Calculated properties

compound & symmetry & system & theory & remark & calculated band gap [eV] & experiment \\
\hline
GaGeInO₄ & R3m & - & LDA & - & 0.8 & - \\
AlInGa₄As₆ & Cm & biaxially strained by +3.6% in the (001) plane, cell otherwise fixed & PBE0@PBE & doubtful: a single step from semilocal orbitals may not be sound here & 0.4 & - \\
InGa₄N₃As₂ & R3m & - & AM05 & - & 0.0 & - \\
orthorhombic GeS & Pnma & under biaxial strain of +3% in the (100) plane & GW (G0W0@PBE) & - & 1.8 & unstrained GeS (Pnma): band gap = 1.7 eV (approximate value) \\
AgGaSSe & P-6m2 & - & PBE+D3 & - & 0.0 & AgGaSSe (alloy, I-42d): band gap = 2.33 eV (nanostructure, UV-vis absorption edge extrapolation) \\
InGa3Se2S2 & P3m1 & - & HSE06@PBE & - & 1.7 & - \\
InTe & P6₃/mmc & under 1.5 GPa & PBE+D3(BJ) & - & 0.2 & InTe (P63/mmc): band gap = 1.8 eV (film, 2 layers, scanning tunnelling spectroscopy) \\
NaScHf2O6 & I-42m & at 16 GPa & GW (G0W0@PBE) & - & 5.3 & - \\
CePbAl2O6 & R32 & -3.6% biaxial strain in the (0001) plane & HSE06 & doubtful: the step to a band edge, which was taken from another method's bands, may not hold here & 1.1 & - \\
SiO₂ & I4/mmm & - & PBE & - & 5.4 & SiO2 (phase not stated): band gap = 9.0 eV (indirect) \\
Ge₃Si & Cm & - & HSE03 & - & 0.7 & - \\
MgHg₂CoO₄ & Cm & cell parameters taken from MgCd₂CoO₄ & PBEsol & - & 0.0 & - \\
cubic perovskite YAlO3 & Pm-3m & - & HSE06@PBE & - & 4.7 & - \\
Ti3P2Te3 & P-62m & on the lattice of Ti3P2Se3 & LDA & - & 0.0 & - \\
Tl2ZnZrS4 & C2/m & +3% biaxial strain in the (001) plane & HSE06@PBE & - & 1.6 & - \\
GeSi2O6 & C222 & - & HSE06@PBE & - & 6.7 & - \\